r2SCAN run on Al12 Mn1 (Im-3), -1.5% uniaxial strain along [111] finished: cell volume per atom = 15.5 Å³/atom
HSE06 run on C2 Cr1 N3 Zr4 (I4mm) (remark: not the ground state) finished: theoretical bandgap energy = 0.00 eV
PBEsol run on Cs1 Nb1 O4 Rb2 (I-42m), +3% shear strain between [001] and [100] finished: effective mass of electrons = 0.52 m₀
PBEsol run on Mn5RuFe4 (P4/mmm) finished: density of states within about 0.2 eV of the Fermi energy = 1.149 states/eV per atom, DOS spin polarization near EF = 57.17 %, maximum local spin moment = 2.210 μ_B
HSEsol run on Ag1 Al1 Cd2 Se4 (Cm) finished: theoretical bandgap energy = 1.11 eV
HSE06 run on Co2 Mg3 Mn1 (P4/mmm), on the lattice of MnCo2Tl3 finished: net magnetization = 1.36 μB per atom
LDA run on Co3 Cu1 Ta2 (R-3m) finished: density of states within about 0.2 eV of the Fermi energy = 1.075 states/eV per atom
r2SCAN+D3(BJ) run on C1 Cl3 F3 Si1 (C2/m), at 3 GPa finished: harmonic mean of the directional hole effective masses = 2.003 m₀
AM05 run on Y3PdNiCuIn3 (P-6) finished: density of states within about 0.2 eV of the Fermi energy = 0.740 states/eV per atom
BLYP run on Cu2 Nb1 Ti3 (P4/mmm) finished: cell volume per atom = 16.1 Å³/atom
PBEsol run on Nb9 Ta2 (C2/m) finished: density of states within about 0.4 eV of the Fermi energy = 1.384 states/eV per atom
LAK run on Pt1 S2 Se2 Ta1 (C2/m) (remark: doubtful: it includes the strain energy of another functional's geometry) finished: ΔEf = -0.63 eV atom⁻¹
optPBE-vdW run on Al1 Rh1 Ru2 (P4/mmm) finished: ΔEf = -0.11 eV atom⁻¹
HISS run on K3Na2AuO2Te (P-4m2) finished: effective mass of electrons = 0.94 m₀
PET-MAD-S 1.6 (machine-learned potential) run on Ca2 Mg5 Si3 (P4mm) finished: G_Hill = 33.52 GPa, Young's modulus E in the Hill approximation = 81.49 GPa, C11 = 91.59 GPa, C12 = 17.78 GPa, C13 = 27.25 GPa, C33 = 104.4 GPa
rev-vdW-DF2 run on S6 Sn1 Ti1 Zr1 (P3m1) finished: cell volume per atom = 21.5 Å³/atom
r2SCAN+D3(BJ) run on Nb1 Se7 Te1 W3 (P3m1) finished: density of states within about 0.4 eV of the Fermi energy = 0.259 states/eV per atom, G_Hill = 30.28 GPa, Young's modulus E in the Hill approximation = 75.15 GPa, C11 = 154.1 GPa, C12 = 49.48 GPa, C13 = 11.49 GPa
HSE06 run on Bi2 Ge1 Te4 (I-4m2) (remark: doubtful: it includes the strain energy of another functional's geometry) finished: ΔEf = -0.06 eV atom⁻¹ [measured: Bi2 Ge1 Te4 (alloy, R-3m): formation enthalpy -114 kJ/mol, or -0.1688 eV/atom (quantitative DTA)]
r2SCAN+rVV10 run on CdZn4S2Se3 (Imm2) finished: theoretical bandgap energy = 1.73 eV
r2SCAN run on Ge1 Si7 (P-4m2) finished: theoretical minimum direct band gap = 0.879 eV
PET-OMat-S (machine-learned potential) run on Co1 Ge1 W1 (Pnma) finished: cell volume per atom = 13.5 Å³/atom
PBEsol run on BaSrCa2S8 (P422) (remark: doubtful: two programs disagree under PBEsol) finished: effective mass of electrons = 0.55 m₀
PET-OMat-S (machine-learned potential) run on Ag3 Co4 Ni1 (R-3m) finished: B0 = 141 GPa
HSE06 run on Au2 K1 P1 (I-42d) (remark: doubtful) finished: effective mass of electrons = 0.19 m₀